Calculated properties

Calculations on an ordered Mg₀.₅Zn₀.₅Se(110) slab (P4/mmm, #123) (13.6 Å slab) with r2SCAN (remark: doubtful: the k-mesh, or the interpolation on it, may be too coarse) yield an electron work function of 5.2 eV.

Calculations on Sb on the Cd site (SbCd) in defect chalcopyrite Al₂CdTe₄ (I-4, #82) (on 1 of 5 sublattice sites) with LDA yield an a of 6.207 Å, a lattice parameter c of 11.41 Å, an average bond length at the dopant site (4 nearest neighbors) of 2.984 Å and a ΔV_atom/V_atom of 1.865 %.

With PBE, we obtain for the neutral C self-interstitial (Cᵢ) in tantalum carbide (TaC) (P6₃mc, #186) (tantalum-rich, 32 atoms/cell) (remark: doubtful: it includes the strain energy of another functional's geometry) an E_f of 2.3 eV.

With PBEsol, we obtain for LaYCu₂Sb₄ (lanthanum yttrium copper antimonide) (P4mm, #99) an a of 4.296 Å and a lattice parameter c of 9.951 Å.

Calculations on a neutral vacant Li site (VLi) (site 2 of 2) in ordered LiTa₀.₅Nb₀.₅O₃ (R3, #146) (40 atoms per supercell) with SCAN yield a net spin magnetic moment per cell of 1 Bohr magnetons and a highest spin magnetic moment among all atomic sites of 0.125 Bohr magnetons.

Calculations on a (11-20)-oriented film of ordered Cd₀.₂₅Zn₀.₇₅S (≈8-Å-thick layer, indices in the ordered crystal's lattice basis) with HSE06@PBE yield a valence band maximum below the vacuum level of 7.0 eV.

With r2SCAN, we obtain for a substitutional Pt dopant (PtPd) in face-centered cubic palladium (on 1 of 27 sublattice sites) (remark: doubtful) a DOS within ~0.4 eV of E_F of 1.573 states/eV per atom.

With optB88-vdW, we obtain for ScAuGe (F-43m) (remark: doubtful: it includes the strain energy of another functional's geometry) a formation energy per atom of -0.7 eV per atom.

With PBE+D3(BJ), we obtain for a LiSbTe₂(11-20) slab (R-3m, #166) (4.3 Å slab) a valence band maximum below the vacuum level of 4.4 eV.

With PBE, we obtain for a (100) slab of yttrium tetraboride (YB₄) (P4/mbm, #127) (7.0 Å slab) an electron work function of 3.7 eV. As measured, YB4 (phase not stated) has a work function of 3.2 eV (1530 to 1890 K, Richardson value, powder cathode on Ta after conditioning, thermionic emission).

With MACE-MPA-0 (machine-learned potential), we obtain for Nb2O5 (Pbam) a V/N of 18 A^3/atom. When Nb2O5 (C2/c) is measured, the volume is 11.91 Å³/atom (diffraction).

Calculations on a (010) slab of Zr-Ta compound ZrTa (Cmmm, #65) (11.9 Å slab) with PBEsol yield a DOS at E_F of 1.540 states/eV per atom.

With PBEsol, we obtain for Hf₃CrN₄ (hafnium chromium nitride) (P4/mmm, #123) a DOS within ~0.4 eV of E_F of 0.340 states/eV per atom, a spin polarization ratio near the Fermi energy of 11.63 % and a highest spin magnetic moment among all atomic sites of 2.574 Bohr magnetons.

Calculations on PdNiTe₄ (palladium nickel telluride) (C2/m, #12) with PBE yield a formation energy per atom of -0.3 eV per atom.

With PBE0, we obtain for ordered Ba₀.₅Sr₀.₅Zr₀.₅Ti₀.₅O₃ (F-43m, #216) a calculated bandgap energy of 4.7 eV.

With r2SCAN+rVV10, we obtain for ordered Hf₀.₅Zr₀.₅Sn₂S₄Se₂ (Cm, #8) (remark: doubtful: it includes the strain energy of another functional's geometry) a ΔE_mix vs. P3m1 HfSn₂S₄Se₂ and P3m1 ZrSn₂S₄Se₂ of 0.023 meV per atom.

Calculations on the (11-20) surface of FeMnSSe (R3m) (7.0 Å film) with PBEsol (remark: doubtful) yield an electron work function of 4.7 eV.

With PBE, we obtain for a neutral vacant W site (VW) in Zr-W compound ZrW₂ (I4₁/amd, #141) (24-atom supercell at -2.4% (001) epitaxial strain) a mean radial shift ⟨Δr⟩ of the defect's first neighbours (negative if inward) of -0.079 Å and a largest displacement of a host atom of 0.104 Å.

With PBEsol, we obtain for Sr₃P₄ (strontium phosphide) (Fdd2, #43) a V/N of 25 A^3/atom. As measured, it has a volume of 25.90 Å³/atom (diffraction).

With r2SCAN+rVV10, we obtain for perovskite potassium nickel trifluoride a magnetic moment per atom of 0.4 Bohr magnetons per atom.

With PET-OMat-S+D3(BJ) (machine-learned potential), we obtain for HfSn₂S₆ (hafnium tin sulfide) (C2/m, #12) a Hill-averaged shear modulus G_H of 23.37 GPa, a Hill Young's modulus E_H of 58.55 GPa and a Poisson's ratio from the Hill-averaged bulk and shear moduli of 0.253.

With vdW-DF-cx, we obtain for Al on the Sn site (AlSn) (site 2 of 2) in ordered Sn₀.₅Ge₀.₂₅Si₀.₂₅O₂ (Pm, #6) (12.5% Al-doped) (remark: doubtful) a net spin magnetic moment per cell of 0.249 Bohr magnetons and a highest spin magnetic moment among all atomic sites of 0.036 Bohr magnetons.

Calculations on zinc-blende gallium nitride with LAK yield a calculated bandgap energy of 2.3 eV. In the lab, it shows a band gap of 3.23 eV (zincblende, direct, modulated photoreflectance).

With PBE, we obtain for a neutral Si-on-Ge antisite defect (SiGe) in ordered Si₀.₅Ge₀.₅ (Pmma, #51) (32 atoms per supercell) a mean radial shift ⟨Δr⟩ of the defect's first neighbours (negative if inward) of -0.044 Å and a largest displacement of a host atom of 0.045 Å.

Calculations on a (100) slab of NaAlGe (sodium aluminum germanide) (P4/nmm, #129) (6.3 Å slab) with PBE yield an electron work function of 3.7 eV.

Calculations on a (11-20) slab of Pt-Ir compound PtIr (R-3m, #166) (6.9 Å slab) with PBE (remark: doubtful: it includes the strain energy of another functional's geometry) yield a surface energy per unit area of 2.3 J/m².

With PBEsol, we obtain for Ga on the Sn site (GaSn) in chalcopyrite zinc tin antimonide (on 1 of 8 sublattice sites) an energy of substitution of -0.1 eV.

Calculations on a rutile vanadium dioxide(100) slab (P4₂/mnm, #136) (9.2 Å slab) with PBE yield an electron work function of 5.8 eV. In the lab, VO2 (P21/c) shows a work function of 4.81 eV.

With MACE-MPA-0 (machine-learned potential), we obtain for NaBa₃BiO₆ (sodium barium bismuth oxide) (R-3c, #167) a V/N of 18 A^3/atom.

Calculations on Zn substituting for Ga (site 3 of 5) in Ga5AlP4As2 (P3m1) (1 in 15) with LDA (remark: doubtful) yield an energy of substitution of 0.7 eV.

Calculations on Sb substituting for C in 2H-SiC (P63mc) (1 in 24) with PBEsol yield an energy of substitution of 7.3 eV.

Calculations on an ordered In₀.₅Ga₀.₅P(11-20) slab (P3m1, #156) (4.0 Å slab) with PBE yield a valence band maximum below the vacuum level of 5.7 eV.